Calculated properties

At the DFT (r2SCAN) level, LiReO4 [P3121, no. 152] shows a mean atomic volume of 16.9 Å^3/atom. In the lab, LiReO4 (P-1) shows a volume of 14.47 Å³/atom (diffraction).